r²SCAN gives the (001) face of CaCuO₂ (Cmmm, no. 65) (terminated by half a layer of Ca over CuO₂, from the bulk band edges) (remark: The ionisation energy lies outside the usual range, so it may be wrong) an EA of 0.31 eV.

r2SCAN+rVV10 with HSE06 band edges gives a Sb-on-Al antisite in ordered Ga₀.₂Al₀.₈Sb (Imm2, no. 44) (4d position, fractional coordinates 0, 0.4, 0.0, optimal growth conditions for forming this defect) an E_form at the VBM (q = +2) of 0.34 eV, an E_form at the VBM (q = +1) of 0.78 eV, an E_form at the VBM (q = 0) of 1.64 eV, an E_form at the VBM (q = -1) of 3.15 eV, an E_form at the VBM (q = -2) of 4.74 eV and an E_form at the VBM (q = -3) of 6.97 eV.

r²SCAN gives the (001) face of Cu₂WO₄ (P1̄, no. 2) (terminated by half a layer of Cu over CuO) a displacement of surface copper atoms away from the middle of the slab of -1.65 Å.

r2SCAN+rVV10 gives the (111) face of B1 LaSb (terminated by half a layer of La over Sb) a specific surface energy of 1.43 J/m2.

r2SCAN+U predicts that the (110) face of Ca₂MnO₄ (I4₁/acd, no. 142) (terminated by O over Ca₄Mn₂O₆) has a Mn magnetic moment (topmost sites, within atomic spheres) of 2.45 μ_B.

PBE0 predicts that a B–Ti defect pair (B_Mg–Ti_Mg) in rock-salt MgO (remark: B_Mg–Ti_Mg(-2) has rearranged away from the named sites; the host may rearrange around B_Mg–Ti_Mg(-2); some electrons of B_Mg–Ti_Mg(-2) may be the host's own; B_Mg–Ti_Mg can rearrange into a lower defect; some electrons of B_Mg(-2) may be the host's own) has an E_bind (positive = bound) for B_Mg⁻² + Ti_Mg⁰ → (B_Mg-Ti_Mg)⁻² of 1.27 eV.

DD-RSH-CAM gives a Sr vacancy defect in SrCaNF (R3m, no. 160) a (+4/+3) level relative to the valence band maximum of 1.38 eV, a (+4/+3) level's depth below the conduction band minimum of 2.33 eV, a (+1/-2) level relative to the valence band maximum of 1.96 eV and a (+1/-2) level's depth below the conduction band minimum of 1.75 eV.

r2SCAN+rVV10 with HSE06 band edges predicts that a native Se interstitial in BaGa₂Se₄ (Cccm, no. 66) (in the growth limit that most favours this defect) has an E_form at the VBM (q = +2) of -0.97 eV, an E_form at the VBM (q = +1) of 0.33 eV, an E_form at the VBM (q = 0) of 0.85 eV, an E_form at the VBM (q = -1) of 3.33 eV and an E_form at the VBM (q = -2) of 6.30 eV.

HSE06 gives Li on Zn's site next to interstitial H in wurtzite ZnO (P63mc) a spin magnetic moment in the 0 charge state of 0 μ_B.

r²SCAN predicts that a neutral W vacancy in WRh3 (P63/mmc) (W-rich) has a defect formation energy (no ionic relaxation) of 2.57 eV and a ΔM_tot of 0.0 μ_B.

r2SCAN with HSE06 band edges predicts that a Se vacancy defect in CuAl₃P₂Se₂ (P4̄m2, no. 115) has a 0–0 transition energy for hole capture starting from charge state -1 of 1.14 eV, a reorganization energy for hole capture by the q = -1 defect of 0.20 eV, an average phonon energy ⟨ħω⟩ for hole trapping at a defect of charge -1 of 33 meV, a crossing-point barrier for nonradiative multiphonon hole capture by the center in charge state -1 of 1.11 eV, a PL peak position for radiative hole capture by the -1 charge state of 0.94 eV and a spectral width of the emission at T = 300 K (h⁺ capture, initial q = -1) of 0.25 eV.

r2SCAN+rVV10 gives HoBiI6 (C2) a Ho–I nearest-neighbor distance of 3.01 Å and a Bi–I nearest-neighbor distance of 3.08 Å.

r²SCAN predicts that the (112̄0) face of Gd₃CuSiS₇ (P6₃, no. 173) (terminated by Gd over GdS) has an energy of filled surface states above the top of the valence band of 0.54 eV, an energy of the lowest unoccupied surface state below the CBM of 0.68 eV and a mean in-plane tensile surface stress of 0.3 N/m.

r²SCAN predicts that a neutral Ti vacancy in TiGeSi (C2/c) (Ti-rich) has a defect formation energy (no ionic relaxation) of 3.92 eV and a ΔM_tot of 0.0 μ_B.

r2SCAN+rVV10 predicts that the (110) surface of rock-salt CaSe (Fm-3m) (ending in CaSe over CaSe, from the bulk band edges) has an EA of 2.57 eV. Experimentally, CaSe (Fm-3m) has an electron affinity of 2.32 eV (temperature dependence of conductivity and thermionic emission).

r2SCAN+rVV10 gives the (100) face of C₂H₁₂N₆O₆S₂Zn (Fdd2, no. 43) (terminated by H over N (out of NO), 2 H (out of H₃N), CNS (out of CNSO), O (out of CNSO), O, H, HN (out of H₃N), O (out of NO), H, ZnH₂ and NO, from the bulk band edges) an EA of 0.88 eV.

r2SCAN with HSE06 band edges predicts that Si on Al's site in InAlN2 (Pna21) (in equilibrium with the phases into which the crystal would decompose) has an E_form at the VBM (q = +1) of -2.35 eV and an E_form at the VBM (q = 0) of 0.39 eV.

r²SCAN gives the (010) surface of La4PtAu3 (Pmm2) (ending in La2PtAu over La2Au2) a vacuum work function of 2.92 eV.

r2SCAN on a learned potential's paths predicts that Vac_C migration in TiTaC₂ (P4/mmm, no. 123) (path: the easiest that leads in all three directions) has a migration barrier E_m for 3D percolation of 4.56 eV.

r²SCAN gives N on O's site next to a vacancy of O in θ-Al2O3 (C2/m) (remark: a lower state of N_O–v_O(+2) may be missing) an E_bind (positive = bound) for N_O⁰ + Vac_O⁺² → (N_O-Vac_O)⁺² of 0.14 eV.

r2SCAN+rVV10 with HSE06 band edges predicts that As on Ge's site in cristobalite-like GeSe2 (I-42d) (in the growth that favours it most) has an E_form at the VBM (q = +1) of -0.07 eV, an E_form at the VBM (q = 0) of 0.94 eV and an E_form at the VBM (q = -1) of 2.06 eV.

r²SCAN predicts that the (112̄0) face of hexagonal K₂GeF₆ (P6₃mc, no. 186) (terminated by 2 F over K₂GeF₂, from the bulk band edges) has an EA of 1.98 eV.

r²SCAN predicts that the (010) surface of Sr2GdSbO6 (P21/c) (ending in O over O and SrO, from the bulk band edges) has an EA of 1.83 eV.

HSE06 predicts that C on O's site in AgBi3O2(PO4)2 (P1) (site 1a at 0.21 0.51 0.73) (remark: further charges may be stable) has a (0/-2) level relative to the valence band maximum of 1.46 eV and a (0/-2) level's depth below the conduction band minimum of 2.26 eV.

r²SCAN gives the (100) surface of monoclinic SiP2O7 (P21/c) (ending in 2 O over O and O) a calculated surface electronic gap of 5.57 eV.

r²SCAN gives a neutral Ba vacancy defect in monoclinic Ba₂TiO₄ (Wyckoff 4e, x = 0.31, y = 0.16, z = 0.07, barium-rich growth conditions) a ΔM_tot of 0.0 μ_B.

r2SCAN+rVV10 with HSE06 band edges predicts that F substituting for O in ZrMo₂O₈ (C2/m, no. 12) (4i position, fractional coordinates 0.39, 0, 0.63) (remark: further charges may be stable) has a spectral width of the emission at T = 300 K (h⁺ capture, initial q = 0) of 0.71 eV.

r2SCAN+rVV10 predicts that the (0001) face of KZnAs (P6₃/mmc, no. 194) (terminated by half a layer of K over ZnAs, from the bulk band edges) (remark: The ionisation energy lies outside the usual range, so it may be wrong) has an EA of 0.17 eV.

r2SCAN+rVV10 predicts that Ba₂RhIr (R3m, no. 160) has a magnetic moment at the Rh site of 0.54 μ_B and a magnetic moment at the Ir site of 0.49 μ_B.

r2SCAN+rVV10 with HSE06 band edges gives an As vacancy defect in Ba₁₃Sn₈Si₆As₂₂ (I4̄2m, no. 121) (Wyckoff 8i, x = 0.17, y = 0.17, z = 0.97, growth conditions giving the defect its lowest formation energy) an E_form at the VBM (q = +1) of 0.52 eV, an E_form at the VBM (q = 0) of 1.48 eV and an E_form at the VBM (q = -1) of 2.19 eV.

HSE06 predicts that a F–Ga defect pair (F_O–Ga_Hf) in ordered Hf₀.₅Zr₀.₅O₂ (Pc, no. 7) (ordered arrangement of the alloy atoms) (remark: the host may rearrange around F_O–Ga_Hf(-2); shallow levels aren't counted) has a min. stable charge state of -2 e.

r²SCAN gives the (001) surface of Sc2Zr2O7 (C2/m) (ending in half a plane of Sc over 2 O, from the bulk band edges) an EA of 1.81 eV.